{"compound": "PbSnS2", "space_group": "No. 2", "system": "neutral S-on-Sn antisite defect (S_{Sn}), 32-atom cell, from the pure elements", "method": "vdW-DF2", "remark": "doubtful: it includes the strain energy of another functional's geometry", "ΔEf [eV]": 2.4}
{"compound": "fergusonite yttrium tantalate", "space_group": "No. 15", "method": "WC", "calculated largest spacing between adjacent energy levels near the Fermi level [eV]": 4.014, "calculated occupied-unoccupied gap [eV]": 4.014, "experiment": "band gap 5.0 eV (transmittance)"}
{"compound": "SbS2", "space_group": "No. 12", "system": "sheet, 2 layers", "method": "r2SCAN+rVV10", "remark": "doubtful", "EA [eV]": 3.8}
{"compound": "SnGe4SSe4", "space_group": "No. 160", "method": "HISS", "calculated minimum vertical band gap [eV]": 0.804}
{"compound": "Cd2HgO3", "space_group": "No. 8", "system": "neutral Hg vacancy (V_{Hg}), 30-atom cell", "method": "DFT (r2SCAN)", "mean outward NN displacement Δr around the defect [angstrom]": 0.236, "maximum host-atom displacement [angstrom]": 0.262}
{"compound": "InGa2AlAs4", "space_group": "No. 25", "system": "neutral Al-on-In antisite defect (Al_{In}), 32-atom cell, from the pure elements", "method": "hybrid DFT (HSE06)", "remark": "doubtful: it includes the strain energy of another functional's geometry", "ΔEf [eV]": -0.6}
{"compound": "Pt5Ag", "space_group": "No. 123", "method": "hybrid DFT (HSE06)", "calculated band-gap energy [eV]": 0.0}
{"compound": "Hf4MoGe3", "space_group": "No. 15", "system": "Si incorporated on the Ge sublattice (Si_{Ge}) (next to 2 Ge and 8 Hf), 1 in 12", "method": "MACE-MPA-0 (machine-learned potential)", "substitution energy [eV]": -0.2}
{"compound": "Ruddlesden-Popper Sr3Mn2O7", "system": "neutral O vacancy (V_{O}) (site 2 of 3), 48-atom cell", "method": "TPSSh", "remark": "not the ground state", "calculated largest spacing between adjacent energy levels near the Fermi level [eV]": 0.354, "calculated occupied-unoccupied gap [eV]": 0.000, "net spin magnetisation per cell [Bohr magnetons]": 26, "highest spin magnetic moment among all atomic sites [Bohr magnetons]": 3.329}
{"compound": "MgY3Cu8", "space_group": "No. 8", "system": "Au incorporated on the Cu sublattice (Au_{Cu}) (site 3 of 4), 1 in 24", "method": "DFT (r2SCAN)", "electronic DOS in a window of about ±0.4 eV centered on the Fermi energy [states/eV per atom]": 0.554}
{"compound": "Fe5B2Ga", "space_group": "No. 140", "method": "DFT (r2SCAN)", "electronic DOS in a window of about ±0.4 eV centered on the Fermi energy [states/eV per atom]": 0.480, "spin polarisation near the Fermi level [%]": -30.20, "highest spin magnetic moment among all atomic sites [Bohr magnetons]": 2.601}
{"compound": "Ni3AgAl4", "space_group": "No. 123", "method": "DFT (PBEsol)", "electronic DOS in a window of about ±0.4 eV centered on the Fermi energy [states/eV per atom]": 0.353}